An atomically thin sheet of monoclinic SnGeSSe₃ (Cm) (2 layers) was studied in revPBE+D3(BJ), where its calculated smallest direct gap equals 0.458 eV.

CdB2H8 (P42nm) was studied in DFT-r2SCAN, where its density equals 2.266 g/cm³, its mean distance to the nearest neighbour equals 1.296 Å, its lattice constant a equals 6.008 Å, its lattice constant c equals 5.770 Å and its mean distance from Cd to its 12 nearest neighbours equals 2.336 Å. Experiment gives it a = 5.64, c = 6.33 Å (powder X-ray diffraction).

the wurtzite beryllium monoxide(101̄0) surface (11.7 Å film) was studied in DFT-PBEsol, where its ionization energy equals 7.10 eV.

Within rev-vdW-DF2, LaY (R3m) is found to have a density of states within about 0.2 eV of the Fermi level of 1.464 states/eV per atom.

Ga substituting for Mn in MnAl2Te4 (Fmm2) (1 in 4) was studied in DFT (LDA) (remark: doubtful: the moment doesn't fit the electron count, so bands are partly filled on this k-mesh), where its net spin moment of the cell equals 4.752 μB and its largest spin moment on one atom equals 4.505 μB.

the orthorhombic W₃Ta(010) surface (Cmmm) (4.5 Å film) was studied in rev-vdW-DF2 (remark: doubtful: it includes the strain energy of another functional's geometry), where its surface energy equals 3.32 J/m2.

the monoclinic Al₂GaInSb₄(010) surface (Cm) (8.8 Å film) was studied in DFT-r2SCAN, where its surface energy equals 0.55 J/m2.

Within r²SCAN+rVV10, a (001)-oriented film of lead monosulfide (about 12 Å thick, with Sn for the outermost Pb) is found to have an electron affinity of 3.50 eV.

Lead-site cadmium in L12 PbPt₃ (1 in 8) was studied in DFT-PBEsol, where its substitution energy equals -0.67 eV.

The (11-20) surface of TiO2 (P6222) (12.4 Å film) was studied in DFT-PBEsol, where its surface energy equals 0.69 J/m2. When TiO2 (rutile, P42/mnm) is measured, the mean surface energy is 2.2 J/m² (calorimetry).

Within DFT-PBE, the trigonal GeSi₃C₃Sn(112̄0) surface (P3m1) (8.5 Å film) is found to have an electron affinity of 4.24 eV.

Within DFT-PBEsol, monoclinic ZrGeSi₄N₈ (C2/m) is found to have a calculated band gap of 1.33 eV.

Within DFT-HSE06, Ga2PSb (Cm) (remark: doubtful: the step to a band edge, which was taken from another method's bands, may not hold here) is found to have a calculated band gap of 0.00 eV.

Within DFT (LDA), a neutral gallium antisite on the phosphorus site in tetragonal Ga₂AsP (P4̄m2) (32-atom cell, from the pure elements) (remark: doubtful) is found to have a defect formation energy of 2.10 eV.

Within DFT (LDA), the rhombohedral Sn₂SiC(112̄0) surface (R3m) (3.8 Å film) is found to have a mean distance to the nearest neighbour of 2.042 Å, a distance between the film's outermost nuclei of 3.188 Å and a shortest distance between two atoms of 1.767 Å.

A neutral sulfur-site vacancy (site 3 of 4) in orthorhombic Mo₃WS₈ (Pmm2) (24-atom cell) was studied in rev-vdW-DF2, where its mean outward shift of the defect site's first shell of neighbours equals -0.038 Å and its largest shift of a host atom equals 0.047 Å.

rhombohedral GaInS₃ (R3c) was studied in r²SCAN+D3(BJ), where its energy of formation equals -0.77 eV/atom.

Within vdW-DF, monoclinic Hf₂GeSi₃N₈ (Pm) is found to have a mean electron mass of 0.56 m_e.

the wurtzite magnesium monoxide(112̄0) surface (P6₃mc) (9.9 Å film) was studied in DFT-HSE06, where its electron affinity equals 2.08 eV. As measured, MgO (rocksalt, Fm-3m) has an electron affinity of 0.85 eV (300 K).

Within PET-OMAD-S (machine-learned potential), the orthorhombic Au₃K₂(100) surface (Immm) (9.7 Å film) is found to have a surface energy of 0.43 J/m2.

tetragonal TiZr₃O₈ (I4̄2m) was studied in DFT-PBEsol, where its density equals 5.694 g/cm³, its mean distance to the nearest neighbour equals 1.980 Å, its lattice constant a equals 5.025 Å, its lattice constant c equals 10.38 Å, its mean distance from Zr to its 4 nearest neighbours equals 2.098 Å and its mean distance from Ti to its 4 nearest neighbours equals 1.854 Å.

the body-centered cubic radium(110) surface (7.2 Å film) was studied in DFT-PBEsol, where its density of states within about 0.2 eV of the Fermi level equals 1.243 states/eV per atom.

Within DFT (LDA), a sheet of Cd2AsBr (R3m) (4 layers) (remark: doubtful) is found to have a work function of 4.94 eV.

Within DFT-r2SCAN, an atomically thin sheet of rhombohedral gallium monosulfide (R3̄m) (1 layer) is found to have an ionization energy of 6.53 eV. In experiments on GaS (P63/mmc), the ionisation energy is 6.5 eV.

MoN (P63/mmc) was studied in DFT-r2SCAN, where its density of states within about 0.4 eV of the Fermi level equals 0.394 states/eV per atom.

Within rev-vdW-DF2, rhombohedral IrRu₅ (R32) is found to have a density of states within about 0.4 eV of the Fermi level of 0.828 states/eV per atom.

Within DFT-PBEsol, the neutral nitrogen interstitial in hcp aluminium (P6₃/mmc) (36-atom cell, from the pure elements) is found to have a defect formation energy of -1.18 eV.

A neutral aluminum antisite on the phosphorus site (next to 1 Al and 3 Ga) in trigonal AlGa₃P₃As (P3m1) (32-atom cell, from the pure elements) was studied in DFT-PBEsol (remark: doubtful), where its defect formation energy equals 2.90 eV.

The (11-20) surface of CdMnTe2 (P3m1) (6.8 Å film) was studied in DFT-HSE06 (remark: not the ground state), where its ionization energy equals 5.54 eV.

Within DFT-PBE, Ta substituting for Mo in a sheet of MoO3 (25% Ta) (remark: doubtful) is found to have an ionization energy of 8.34 eV.

Within rSCAN, oxygen-site nitrogen (site 2 of 4) in orthorhombic Cu₃Ba₂YO₇ (Pmmm) (14.3% N) is found to have a density of states within about 0.4 eV of the Fermi level of 0.505 states/eV per atom.

the B20 iron monosilicide(001) surface (6.6 Å film) was studied in DFT-PBEsol, where its net moment equals 0.33 μB/atom.